DFT results

r2SCAN+rVV10 predicts that BeCdSi$_{2}$As$_{4}$ (I$\bar{4}$) has an ε(0) of 12.3. hybrid DFT (HSE06) gives albite (NaAlSi$_{3}$O$_{8}$) an ε(0) of 5.9. As measured, it has a static permittivity of 6.95 (low albite, 298 K). r2SCAN+rVV10 predicts that smirnite (Bi$_{2}$O$_{2}$(TeO$_{3}$)) has an ε(0) of 31.3. Experimentally, it has a static permittivity of 62 (single crystal, along a, 295 K, AC dielectric measurement). DFT (r2SCAN) gives Bi2HgSe2Cl4 (Pnnm) an ε(0) of 46.8. r2SCAN+rVV10 predicts that BiBr (bismuth bromide) (C2/m) has an ε(0) of 20.1. DFT (r2SCAN) predicts that beta-Na$_{2}$S$_{2}$ has an ε(0) of 7.0. DFT (r2SCAN) gives PbMgSe$_{2}$ (lead magnesium selenide) (R$\bar{3}$m) an ε(0) of 48.6. r2SCAN+rVV10 predicts that NaLi$_{3}$I$_{4}$ (sodium lithium iodide) (R$\bar{3}$m) has an ε(0) of 12.7. DFT (r2SCAN) gives TaO2(ClO2) (P21) an ε(0) of 28.6. r2SCAN+rVV10 gives WOI$_{3}$ (Immm) an ε(0) of 18.2. DFT (r2SCAN) gives NaTaO$_{3}$ (sodium tantalum oxide) (Fd$\bar{3}$m) an ε(0) of 107.5. In experiments on NaTaO3 (Pnma), the static permittivity is 113.8 (polycrystal, microwave measurement at 3.52 GHz). DFT (r2SCAN) predicts that kesterite Na$_{2}$ZnSnS$_{4}$ has an ε(0) of 7.7. r2SCAN+rVV10 predicts that Tl$_{2}$HgSiTe$_{4}$ (I$\bar{4}$2m) has an ε(0) of 27.3. DFT (r2SCAN) predicts that Li3NbO4 (Cmcm) has an ε(0) of 6.4. Experiment gives Li3NbO4 (I-43m) a static permittivity of 15.8 (ceramic, at microwave frequency, sintered at 930 C for 2 h). DFT (r2SCAN) gives InGa3Se6 (P1) an ε(0) of 10.6. DFT (r2SCAN) gives Li$_{2}$ZnF$_{4}$ (lithium zinc fluoride) (I$\bar{4}$2m) an ε(0) of 4.2. r2SCAN+rVV10 predicts that RbZn$_{2}$Cl$_{5}$ (rubidium zinc chloride) (P31m) has an ε(0) of 7.3. r2SCAN+rVV10 gives scheelite-type NaReO$_{4}$ an ε(0) of 6.7. DFT (r2SCAN) gives CsBaIF$_{2}$ (I4mm) an ε(0) of 7.0. r2SCAN+rVV10 predicts that Na$_{2}$Ba$_{2}$UO$_{2}$S$_{4}$ (P$\bar{1}$) has an ε(0) of 12.7. r2SCAN+rVV10 predicts that YBi$_{2}$O$_{4}$I (P4/mmm) has an ε(0) of 23.2. r2SCAN+rVV10 predicts that Zn$_{2}$(NH$_{2}$)F$_{3}$ (Pnma) has an ε(0) of 6.4. DFT (r2SCAN) gives KAlMo$_{2}$O$_{8}$ (potassium aluminum molybdenum oxide) (P$\bar{3}$m1) an ε(0) of 6.6. DFT (r2SCAN) gives K$_{2}$Sr(CO$_{3}$)$_{2}$ (R$\bar{3}$m) an ε(0) of 6.5. r2SCAN+rVV10 gives KBP$_{2}$O$_{7}$ (P$\bar{1}$) an ε(0) of 4.2. r2SCAN+rVV10 predicts that LaBi$_{3}$S$_{6}$ (lanthanum bismuth sulfide) (P2$_{1}$/m) has an ε(0) of 55.8. DFT (PBEsol) gives Nd$_{2}$Ti$_{3}$O$_{9}$ (neodymium titanium oxide) (C2/m) an ε(0) of 67.3. r2SCAN+rVV10 gives ScI3Cl2 (C2/c) an ε(0) of 9.7. DFT (r2SCAN) gives Ba3Ga3TaSi2O14 (P321) an ε(0) of 11.9. DFT (r2SCAN) gives KNbMoO$_{6}$ (potassium niobium molybdenum oxide) (Cc) an ε(0) of 37.9. r2SCAN+rVV10 predicts that Pb2SnF6 (P21/c) has an ε(0) of 26.9. DFT (r2SCAN) gives NbO(AsO$_{4}$) (P4/n) an ε(0) of 13.4.